{"formula": "ordered In0.25Al0.75N", "sg": "P3m1", "case": "neutral V_{N} (site 2 of 4), 32-atom supercell", "xc": "GGA-PBE", "average outward breathing displacement of the defect's nearest neighbours [Å]": 0.061, "maximum host-atom displacement [Å]": 0.249}
{"formula": "LiAlAs2O7", "sg": "C2", "case": "neutral V_{O} (next to 1 Al, 1 As and 1 Li), 33-atom supercell", "xc": "PBE+D3", "calculated largest energy gap near the Fermi level [eV]": 2.384, "calculated E_LUMO − E_HOMO [eV]": 2.384}
{"formula": "ordered Hf0.5Ti0.5O2(100) slab", "sg": "I-4m2", "case": "t_film = 7.8 Å", "xc": "PBE+U", "IP [eV]": 6.63}
{"formula": "ordered Zr0.5Ti0.5Si2(010) slab", "sg": "Pmmn", "case": "t_film = 5.4 Å", "xc": "GGA-PBEsol", "remark": "doubtful: it includes the strain energy of another functional's geometry", "E_surf [J/m2]": 1.94}
{"formula": "ordered MoSSe0.5Te0.5", "case": "As_{Se} in a sheet, 16.7% As-doped", "xc": "GGA-PBE", "remark": "doubtful", "WF [eV]": 4.86}
{"formula": "alpha-cristobalite SiO2", "sg": "P41212", "xc": "non-SCC DFTB (tight binding)", "average volume per atom [Å³/atom]": 13.5, "experiment": "volume = 14.27 Å³/atom (296 K, diffraction)"}
{"formula": "PdNiGe2", "sg": "Pmn21", "xc": "GGA-PBE", "average volume per atom [Å³/atom]": 15.3}
{"formula": "Cd3ZnS3Se", "sg": "Ima2", "case": "neutral S vacancy (site 2 of 2), 32-atom cell", "xc": "GGA-PBEsol", "average outward breathing displacement of the defect's nearest neighbours [Å]": -0.197, "maximum host-atom displacement [Å]": 0.712}
{"formula": "Pt2Si(101) slab", "sg": "I4/mmm", "case": "t_film = 9.9 Å", "xc": "GGA-PBE", "E_surf [J/m2]": 1.24}
{"formula": "Rb2SiBrI5(100) slab", "sg": "I4mm", "case": "t_film = 15.8 Å", "xc": "GGA-PBE", "remark": "doubtful: it includes the strain energy of another functional's geometry", "E_surf [J/m2]": 0.11}
{"formula": "CaCdNi5Zn5", "sg": "P3m1", "xc": "PBE+rVV10L", "density of states N(E) averaged over approximately EF ± 0.4 eV [states/eV per atom]": 0.634}
{"formula": "wurtzite AlP(11-20) slab", "case": "t_film = 7.7 Å", "xc": "WC", "remark": "doubtful: it includes the strain energy of another functional's geometry", "E_surf [J/m2]": 0.90}